First-principles data

DFT-PBE gives the tetragonal LaAu2Si2 (100) surface (I4/mmm) (4.4 Å film) (remark: doubtful) a near-Fermi-level density of states (DOS, window half-width ≈ 0.2 eV) of 0.392 states/eV per atom.
DFT-PBEsol predicts that substitutional silver on the cadmium site (Ag_Cd) (site 1 of 3) in trigonal ordered Cd0.75Zn0.25Se (P3m1) (1 in 12) has a cell parameter a of 4.181 Å, a unit cell dimension c of 13.92 Å, an average bond length at the dopant site (4 nearest neighbors) of 2.564 Å and a relative change in volume per atom of -0.831 %.
DFT-PBEsol predicts that a neutral barium monovacancy (V_Ba) (site 2 of 2) in trigonal Ba3ZrTi2O9 (P-3m1) (30-atom cell, from the pure elements) has a formation enthalpy of 8.77 eV.
PBE+D3(BJ) gives an isolated sheet of monoclinic Bi3SbTe6 (Pm) (2 layers) (remark: doubtful) an electron affinity of 4.41 eV.
DFT-PBE predicts that monoclinic Ti2PtNiSi4 (Pm) has a formation energy per atom of -0.50 eV atom⁻¹.
DFT-PBEsol predicts that the TiO2-II (001) surface (Pbcn) (9.8 Å film) has a calculated electronic band gap of 2.57 eV. Measurements on TiO2 (Pbcn) find an optical gap of 3.18 eV (nanostructure, roughly, taken as an indirect gap, at an unstated temperature, by EELS and diffuse reflectance, on a nanocrystalline powder).
DFT-r2SCAN gives a neutral germanium monovacancy (V_Ge) in cubic PbGe (F-43m) (32-atom cell, Ge-rich) (remark: doubtful: it includes the strain energy of another functional's geometry) a formation enthalpy of 1.02 eV.
HSE06@PBE predicts that monoclinic Y2GeSiO7 (Cm) has a calculated electronic band gap of 6.17 eV.